Calculated properties

When C8H6N2O2S4 (P-1) is calculated with SevenNet-l3i5+D3(BJ) (machine-learned potential), the atomic volume is 12 Å³ per atom. In experiments on it, the volume is 12.81 Å³/atom (298 K, diffraction).